First-principles data

SnGe4STe4 (R3m, #160), +2.4% biaxial strain in the (0001) plane, other dimensions held
functional: DFT (LDA)
calculated Eg (direct): 0.669 eV

rocksalt LiBr (Fm-3m, #225)
functional: GW (G0W0 from PBE)
calculated Eg (direct): 7.373 eV
lab value: band gap 7.6 eV

Na2MgZnAs2 (P-4m2, #115), +2% biaxial strain in the (001) plane
functional: GW (G0W0 from LDA)
calculated Eg (direct): 0.966 eV

SbAlN2 (Pmc2_1, #26)
functional: DFT-PBEsol
calculated Eg (direct): 0.981 eV

GePH6F, 2D sheet
functional: HSE06@PBE
calculated Eg (direct): 5.994 eV

ZnSiN2 (R3m)
functional: PBE0
calculated Eg (direct): 2.566 eV

quartz (SiO2) (P3_221, #154), -1.5% biaxial strain in the (0001) plane, other dimensions held
functional: HSE06@PBE
calculated Eg (direct): 7.901 eV
lab value: unstrained SiO2 (P42/mnm): optical gap 8.75 eV (single crystal, 290 K, optical absorption threshold)

wurtzite CdS, at 4 GPa
functional: DFT-r2SCAN
calculated Eg (direct): 1.739 eV
lab value: CdS (wurtzite, P63mc) at ambient pressure: band gap 2.42 eV (at Γ)